Calculated properties

Formula & Symmetry & System & Theory & Calculated band gap [eV] & observed \\
\hline
YNbO$_{4}$(0 0 1) surface & P2/c & d$_{slab}$ = 10.5 Å & PBE0@PBE & 6.28 & bulk YNbO4 (C2/c): band gap = 4.4 eV (transmittance) \\
Na$_{2}$Te & I4/mmm & - & HSEsol & 2.69 & - \\
Sr$_{2}$H$_{2}$BrCl & P4mm & - & PBEsol+D3 & 3.58 & - \\
orthorhombic PtGe(0 1 0) surface & - & d$_{slab}$ = 7.4 Å & SCAN & 0.00 & bulk PtGe (B31, Pnma): band gap = 0 eV (a metal, no gap) \\
Cd$_{2}$STe & P3m1 & - & HSE03 & 0.69 & - \\
MgCdSe$_{2}$(11-20) surface & R3m & d$_{slab}$ = 6.5 Å & GGA-PBE & 1.98 & - \\
Li$_{4}$H$_{3}$O$_{3}$Br & P2$_{1}$/m & - & r2SCAN+D3(BJ) & 5.13 & - \\
AlB$_{3}$N$_{4}$ & Pm & - & HSE06@PBE & 4.21 & - \\
LiGaSSe(1 0 0) surface & Pmn2$_{1}$ & d$_{slab}$ = 9.7 Å & GGA-PBEsol & 1.96 & - \\
GeSn2N4 & P21/m & - & HSE06 & 1.90 & - \\
dhcp Al(10-10) surface & P6$_{3}$/mmc & d$_{slab}$ = 9.9 Å & PBE+D3(BJ) & 0.00 & bulk Al (Fm-3m): band gap = 0 eV (a metal, no gap) \\
chalcopyrite CdSnP$_{2}$ & - & - & PBE+D3(BJ) & 0.27 & band gap = 1.23 eV (77 K, direct, A transition, photoluminescence) \\
K2Na2SiGeAs4 & C2 & - & LDA & 0.60 & - \\
CdHgZnSe$_{3}$(11-20) surface & P3m1 & d$_{slab}$ = 6.4 Å & HSE06 & 2.07 & - \\
MoSSe & Cm & - & PBE+D3(BJ) & 0.73 & MoSSe (P3m1): optical gap = 1.68 eV (film, 1 layer, photoluminescence) \\
YAl$_{2}$GaN$_{4}$ & P2/m & - & HSE06@PBE & 1.89 & - \\
Ge$_{3}$SiO$_{8}$ & P2/m & - & GGA-PBEsol & 2.07 & - \\
TaVN$_{2}$(1 0 0) surface & Imm2 & d$_{slab}$ = 7.1 Å & r²SCAN & 0.00 & - \\
CsKAgInCl$_{6}$ & F-43m & - & LDA & 0.64 & - \\
Fe3Si & Fm-3m & (110) surface, 4.0 Å film & GGA-PBE & 0.00 & bulk Fe3Si (Fm-3m): band gap = 0 eV (metallic, no gap) \\
MgSn3O4 & Pmm2 & sheet, 2 layers & PBE+D3(BJ) & 1.12 & - \\
AgCoAl & I4mm & - & GGA-PBEsol & 0.00 & - \\
LaTiGe2 & Cmcm & (001) surface, 6.2 Å film & LDA & 0.00 & - \\
ε-GaTe & - & - & HSE06 & 0.81 & GaTe (C2/m): band gap = 1.66 eV (298 K) \\
stishovite (SiO$_{2}$) & - & (0 0 1) face, d$_{slab}$ = 9.4 Å & HSE06 & 4.43 & bulk SiO2 (P42/mnm): optical gap = 8.75 eV (single crystal, 290 K, optical absorption threshold) \\
CaC2-type BaO$_{2}$(0 0 1) surface & - & d$_{slab}$ = 6.9 Å & GGA-PBE & 2.57 & - \\
TiCrTa$_{2}$O$_{8}$ & Imm2 & - & r2SCAN+rVV10 & 0.24 & - \\
orthorhombic ZnSiN2 & Pna21 & - & GLLB-SC & 5.55 & - \\
skippenite (Bi$_{2}$Se$_{2}$Te) & R-3m & ultrathin sheet, 2L & PBE+D3(BJ) & 0.72 & bulk Bi2Se2Te (alloy, R-3m): band gap = 0.25 eV (ARPES at 10-80 K) \\
Si$_{3}$N$_{4}$ & - & slab model of the (0001) surface, approx. thickness 7 Å, P instead of the outermost N & PBE+D3(BJ) & 1.48 & - \\
CdZnS2 & R3m & - & GLLB-SC & 2.58 & - \\
HfTiO$_{4}$(0 0 1) surface & P2$_{1}$ & d$_{slab}$ = 15.1 Å & GGA-PBEsol & 2.58 & HfTiO4 (orthorhombic, Pbcn): optical gap = 3.42 eV (nanostructure, nanocrystalline sputtered film, allowed indirect transition, optical transmission) \\